First-principles data

- Ba24Ge7SiO40 (I-4m2): r2SCANh computed E_gap 4.59 eV
- orthorhombic BaAg2SnS4 (I222): HSE06 computed E_gap 1.40 eV; vs expt.: band gap 1.88 eV (orthorhombic, single crystal)
- monoclinic La8Zn7C8Bi (Cm): r2SCAN computed E_gap 0.00 eV
- NiAs2 (Pbca): r2SCAN computed E_gap 0.00 eV; vs expt.: NiAs2 (β, rammelsbergite, marcasite type, Pnnm): band gap 0.05 eV (ceramic, approximate thermal gap from 400-500 K data, sintered sample, resistivity versus temperature)
- triclinic bismuth orthoniobate (BiNbO4) (P-1): DD-r2SCANH with spin-orbit coupling computed E_gap 4.12 eV; vs expt.: band gap 3.36 eV (powder, diffuse reflectance)
- orthorhombic RbNd2CuS4 (Cmcm): HSE06 (remark: 4f levels left out) computed E_gap 1.79 eV
- monoclinic HgCd2O3 (C2/m): HSE06 computed E_gap 1.39 eV
- tetragonal zinc carbodiimide (ZnCN2) (I-42d): HSE06 computed E_gap 4.85 eV; vs expt.: band gap 4.32 eV (indirect gap)
- monoclinic BaW2O6 (C2/m): HSE06 computed E_gap 2.50 eV
- tetragonal ZnBeSe2 (P-4m2): HSE06 computed E_gap 3.55 eV
- orthorhombic Na3AlAs2 (Ibam): DD-r2SCANH with spin-orbit coupling computed E_gap 2.16 eV
- Cs2SiS3 (C2/m): HSE06 computed E_gap 4.05 eV
- cubic CoSbSe (P213): HSE06 computed E_gap 1.20 eV
- tetragonal MgCd2ZnS4 (I-42m): HSE06 computed E_gap 2.91 eV
- monoclinic ScV3O9 (P21/m): HSE06 computed E_gap 1.92 eV
- Ho2Rh3Ga (R-3m): r2SCAN (remark: 4f levels left out) computed E_gap 0.00 eV
- cubic Ag26CuF27 (Fm-3m): HSE06 computed E_gap 0.00 eV
- rhombohedral AlSbO3 (R-3): optB86b-vdW computed E_gap 2.89 eV
- orthorhombic ordered Hf0.5Zr0.5O2 (P21212): HSE06 computed E_gap 6.11 eV
- TlBiTe2 (R-3m): HSE06 computed E_gap 0.68 eV
- cubic Mg31PdGe16 (I-43m): B3LYP computed E_gap 0.00 eV
- orthorhombic AlTeI (Pnma): HSE06 computed E_gap 3.08 eV
- orthorhombic Y2P4O13 (C2221): DD-r2SCANH with spin-orbit coupling computed E_gap 9.92 eV
- magnesium metasilicate ilmenite: HSE06 computed E_gap 8.19 eV; vs expt.: MgSiO3 (enstatite, Pbca): band gap 8.8 eV (300 K, normal-incidence specular reflectance)
- AgAlGeSe4 (I-4): DD-r2SCANH with spin-orbit coupling computed E_gap 2.63 eV; vs expt.: AgAlGeSe4 (phase not stated): optical gap 2.02 eV (298 K)
- cubic Sn6GeO8 (F-43m): HSE06 computed E_gap 2.15 eV
- AgCuCdGeSe4 (I-4): HSE06 computed E_gap 0.78 eV
- rhombohedral Ba2BiSbO6 (R-3), start: r²SCAN: GW (G₀W₀@r2SCAN) computed E_gap 3.29 eV
- IrSn3S (C2/c): HSE06 computed E_gap 0.44 eV
- rhombohedral CdIn4As4S (R3m): HSE06 computed E_gap 0.42 eV
- rhombohedral CeTh3O8 (R-3m): HSE06 computed E_gap 3.67 eV
- cubic GaMo4Se4S4 (F-43m): r2SCAN computed E_gap 0.51 eV